Computed values

## CoCu (space group P-6m2)
optB88-vdW results
density of states within about 0.2 eV of the Fermi level: 1.032 states/eV per atom
mean Fermi velocity: 3.046 10⁵ m/s
spin polarisation near the Fermi level: -66.40 %
largest spin moment on one atom: 1.513 μB

## NaPb3 (space group P4/mmm), -2.25% biaxial strain in the (110) plane
r²SCAN results
remark: doubtful
density of states within about 0.2 eV of the Fermi level: 0.479 states/eV per atom
mean Fermi velocity: 5.965 10⁵ m/s
energy relative to the unstrained cell: 3.164 meV/atom

## NbAu2 (space group P6/mmm), at 3 GPa
PBEsol results
density of states within about 0.2 eV of the Fermi level: 0.303 states/eV per atom
shear modulus (Hill average): 83.01 GPa
Young's modulus (Hill average): 221.6 GPa
elastic constant C11: 366.4 GPa
elastic constant C12: 186.7 GPa
elastic constant C13: 110.6 GPa

## TaW (space group R-3m)
PBE results
density of states within about 0.2 eV of the Fermi level: 0.940 states/eV per atom
mean Fermi velocity: 5.602 10⁵ m/s
energy relative to the Cmmm structure: 387.1 meV/atom

## VTa2NbN4 (space group P3m1)
r²SCAN results
density of states within about 0.2 eV of the Fermi level: 0.317 states/eV per atom

## WMo2 (space group P-3m1), uniaxial [0001] strain of -1.2%
PBEsol results
density of states within about 0.2 eV of the Fermi level: 0.557 states/eV per atom
mean Fermi velocity: 7.589 10⁵ m/s
energy relative to the unstrained cell: 2.163 meV/atom
uniaxial stress, positive in tension: -3.840 GPa

## CrTaN2 (space group R-3m)
PBEsol results
density of states within about 0.2 eV of the Fermi level: 0.483 states/eV per atom
mean Fermi velocity: 5.477 10⁵ m/s
spin polarisation near the Fermi level: -8.80 %
largest spin moment on one atom: 1.615 μB

## WFe2Al (space group Fm-3m), on the lattice of NbFe2Al
PBEsol results
density of states within about 0.2 eV of the Fermi level: 0.814 states/eV per atom
mean Fermi velocity: 1.863 10⁵ m/s
spin polarisation near the Fermi level: 88.36 %
largest spin moment on one atom: 0.527 μB

## CdGa2As2 (space group Cmmm), at 6 GPa
r²SCAN+D3(BJ) results
remark: doubtful
density of states within about 0.2 eV of the Fermi level: 0.349 states/eV per atom

## Rb4CuPBr3 (space group P-6m2)
PBEsol results
density of states within about 0.2 eV of the Fermi level: 0.228 states/eV per atom
largest spin moment on one atom: 0.021 μB

## PdRu3Ge4 (space group Pm)
PBE results
density of states within about 0.2 eV of the Fermi level: 0.505 states/eV per atom

## Mn5FeSn2 (space group Amm2)
r²SCAN results
density of states within about 0.2 eV of the Fermi level: 0.794 states/eV per atom
spin polarisation near the Fermi level: -12.41 %
largest spin moment on one atom: 2.761 μB

## LiPt (space group P213)
r²SCAN results
density of states within about 0.2 eV of the Fermi level: 0.557 states/eV per atom

## BeCo2Ge (space group Fm-3m)
SCAN results
density of states within about 0.2 eV of the Fermi level: 0.423 states/eV per atom
mean Fermi velocity: 2.925 10⁵ m/s

## Ti3Ir3GeSi2 (space group P-6), -1% isotropic strain within the (0001) plane
PBEsol results
density of states within about 0.2 eV of the Fermi level: 0.659 states/eV per atom
energy relative to the unstrained cell: 4.137 meV/atom
mean in-plane stress, positive in tension: -4.612 GPa

## HfWC2 (space group R-3m)
LDA results
density of states within about 0.2 eV of the Fermi level: 0.275 states/eV per atom
mean Fermi velocity: 6.212 10⁵ m/s

## ordered NbAs0.5P0.5 (space group Imm2), +1.5% strain along the [001] axis, no transverse cell relaxation
r²SCAN results
remark: doubtful
density of states within about 0.2 eV of the Fermi level: 0.163 states/eV per atom

## FeCoSi4 (space group R-3m), 5 GPa
optB88-vdW results
density of states within about 0.2 eV of the Fermi level: 0.585 states/eV per atom

## Fe2Pt3Pd3 (space group P-4m2), with the lattice vectors of Fe2Pt3Ni3
PBE results
density of states within about 0.2 eV of the Fermi level: 1.038 states/eV per atom
spin polarisation near the Fermi level: -38.48 %
largest spin moment on one atom: 3.106 μB

## PdCo (space group P-3m1)
vdW-DF2 results
density of states within about 0.2 eV of the Fermi level: 0.855 states/eV per atom
mean Fermi velocity: 3.688 10⁵ m/s
spin polarisation near the Fermi level: -62.70 %
largest spin moment on one atom: 1.812 μB
measured: Co0.5Pd0.5 (alloy, Fm-3m): ordered moment 1.97 μB (for Co, magnetic diffuse neutron scattering)

## hcp Fe, +2.25% isotropic strain within the (10-10) plane
PBEsol results
remark: doubtful
density of states within about 0.2 eV of the Fermi level: 1.331 states/eV per atom
mean Fermi velocity: 3.465 10⁵ m/s

## Hg5Sb (space group R32)
PBE results
density of states within about 0.2 eV of the Fermi level: 0.397 states/eV per atom

## TiWRh4 (space group F-43m), on the lattice of TiWCo4
PBE results
density of states within about 0.2 eV of the Fermi level: 1.124 states/eV per atom

## MgAl (space group R-3m), with the lattice vectors of InAl
WC results
density of states within about 0.2 eV of the Fermi level: 0.425 states/eV per atom
mean Fermi velocity: 11.72 10⁵ m/s